DFT results

When Cs₂CaI₄ (I4/mmm) (-0.8% biaxial strain in the (001) plane) is calculated with PET-MAD-S 1.6 (machine-learned potential), the E_strain is 0.610 meV atom⁻¹ and the mean in-plane normal stress in the tension-positive convention is -0.242 GPa.

We ran r²SCAN on bromellite (beryllia) (+2% biaxial strain in the (10-10) plane, other dimensions held) and found that its mean nearest-neighbor separation is 1.655 Å, its shortest Be–neighbor distance in the first coordination shell is 1.655 Å and its longest center-to-vertex distance in the Be coordination polyhedron is 1.685 Å.

Measurements on unstrained Cu2GeS3 (Cc) find a band gap of 1.59 eV (exciton photoluminescence). We ran HSE06 on monoclinic copper germanium sulphide (-0.8% uniaxial strain along [001]) and found that its calculated electronic band gap is 1.3 eV.

When Zn₃TeS₂ (I2₁2₁2₁) is calculated with PBEsol (remark: without LO-TO splitting), the maximum zone-center phonon frequency (no LO-TO splitting) is 324 cm-1.